Calculated properties

Crystal	Space group	System	Method	Remark	Result	experiment
Li5NCl2	R-3m	at 6 GPa	GGA-PBEsol	-	calculated VBM–CBM gap 1.8 eV	-
VTiO4	P2_1/c	under uniaxial strain of -0.8% in the [100] direction	GGA-PBE	-	electronic DOS in a window of about ±0.4 eV centered on the Fermi energy 0.424 states/eV per atom; spin polarization near the Fermi level 90.14 %; largest local magnetic moment (spin contribution) 0.941 μB; ΔE vs. the undeformed cell 0.472 meV atom⁻¹; tension-positive uniaxial stress -1.584 GPa	-
δ-gallium selenide	P6_3mc	+2.4% biaxial strain parallel to (0001)	CHGNet 0.3.0+D3(BJ) (machine-learned potential)	-	volume 24 Å³/atom	unstrained GaSe (P63mc): volume = 24.41 Å³/atom (diffraction)
siderite (FeCO3)	R-3c	+1.6% biaxial strain in the (0001) plane	GGA-PBE	-	electronic DOS in a window of about ±0.2 eV centered on the Fermi energy 0.891 states/eV per atom; spin polarization near the Fermi level -100 %; largest local magnetic moment (spin contribution) 3.653 μB; ΔE vs. the undeformed cell 3.426 meV atom⁻¹; average in-plane normal stress (+ tensile, − compressive) 3.667 GPa	unstrained FeCO3 (calcite type, R-3c): ordered moment = 5 μB (for Fe, neutron diffraction)
Fe3BP	Cmcm	-	GGA-PBE	-	E_form -0.3 eV/atom	-
delafossite CoPdO2	-	under uniaxial strain of +2.4% in the [11-20] direction	GGA-PBE	-	average lateral strain -0.596 %	-
Sn2MgSSe2	P-3m1	-	PET-OMat-S (machine-learned potential)	-	E_form -0.7 eV/atom	-
ordered GeS0.5Te0.5	R3m	+1% biaxial strain parallel to (10-10)	HSE06@PBE	-	calculated VBM–CBM gap 0.5 eV	-
MoZrN2	P-6m2	+1% biaxial strain parallel to (10-10)	GGA-PBE	doubtful	average Fermi velocity 2.414 10⁵ m/s	-
La2NF2Br	P-6m2	-	PET-MAD-S 1.6 (machine-learned potential)	-	E_form -3.1 eV/atom	-
ordered Ga0.5Al0.5N	P3m1	ordered P3m1 structure with 50% unlike-atom pairs	HSE06@PBE	-	calculated VBM–CBM gap 4.2 eV	-
rocksalt calcium sulfide	Fm-3m	under uniaxial strain of +2% in the [001] direction, other dimensions fixed	GGA-PBE	-	calculated E_g^dir 3.172 eV	unstrained CaS (NaCl type, Fm-3m): smallest direct gap = 5.34 eV (single crystal, 2 K, direct gap at X point)
Ni4MnCu3	I4/mmm	-	GGA-PBEsol	-	net magnetic moment μ 0.6 μB per atom	-
ordered W0.75Mo0.25Se2	P-6m2	-1% biaxial strain parallel to (0001)	PBE+D3(BJ)	-	volume 20 Å³/atom	-
ordered Mg0.5Zn0.5Ni	Fm-3m	-	PET-OMat-S (machine-learned potential)	-	single-crystal elastic constant C11 115.0 GPa; single-crystal elastic constant C12 116.6 GPa; single-crystal elastic constant C44 86.62 GPa	-
La2RuBiO6	R3	-	HSE	-	largest local magnetic moment (spin contribution) 0.830 μB	-